Computed values

Task: estimate the r2SCAN+D4 result for delafossite AgAlO2 in R-3m, No. 166 (remark: without LO-TO splitting).
Answer: maximum zone-center phonon frequency (no LO-TO splitting) 720 cm⁻¹
Experiment gives it a highest zone-centre phonon of 711 cm⁻¹ (3-layer polytype, powder, Raman).

Q: What does evGW0@PBEsol give for CaTl2I4 in C2/m (-2.4% uniaxial strain along [010])?
A: The calculated E_g (direct) is 4.090 eV.

Task: estimate the r2SCAN result for kesterite Cu2ZnGeS4 in I-4.
Answer: lowest zone-centre optic mode frequency (negative when imaginary) 80.75 cm⁻¹, orientation-averaged phonon thermal conductivity at 300 K 8.465 W m⁻¹ K⁻¹, in-plane (⊥ c) lattice thermal conductivity at 300 K 8.361 W m⁻¹ K⁻¹, lattice thermal conductivity in the c direction at 300 K 8.673 W m⁻¹ K⁻¹ and κ_l,avg (300 K, no isotope scattering) 8.549 W m⁻¹ K⁻¹

Q: What does rVV10 give for Lu5N4 in R-3m, No. 166?
A: The calculated E_gap is 0.00 eV.

Q: What does r2SCAN+SOC give for Ti2NbSi2 in P4/mbm (-3% uniaxial strain along [110])?
A: The mean atomic volume is 15.2 Å^3/atom.

Task: estimate the HSEsol result for β-V2H in C2/m, No. 12.
Answer: calculated E_gap 0.00 eV
In the lab, VH0.5 (alloy) shows a band gap of 0 eV (a metal, no gap).

Q: What does r2SCAN give for ScCuOS in P4/nmm (at 5 GPa)?
A: The calculated E_gap is 1.97 eV.

Q: What does r2SCAN give for ordered Ga0.75Al0.25P0.5Sb0.5 in P3m1, No. 156 (lattice parameters set to Ga3AlAs2Sb2 values)?
A: The average nearest-neighbour interatomic distance is 2.501 Å and the average of the 4 shortest interatomic distances from the P site is 2.489 Å.